First-principles data

SevenNet-l3i5 (machine-learned potential) run on CdCu2SiSeTe3 (space group Cm, no. 8) finished: VRH shear modulus G = 18.51 GPa, VRH-averaged elastic modulus E = 49.38 GPa, Poisson's ratio (Voigt–Reuss–Hill average) = 0.334, vL (polycrystal) = 3.652 km/s, polycrystalline transverse sound velocity = 1.823 km/s, Debye temperature (elastic) = 202.5 K
LDA run on SnRu2Cr (space group R-3m, no. 166) finished: net magnetization = 0.00 Bohr magnetons per atom
PBEsol run on NbTa (space group Fd-3m, no. 227) finished: Debye temperature (elastic) = 270.3 K; vs measured: NbTa (alloy, Im-3m): Debye temperature 260 K (calorimetric, low-temperature specific heat)
HSE06 run on La3YS6 (space group P3m1) finished: lowest zone-center optical phonon frequency (negative if imaginary) = 52.98 cm⁻¹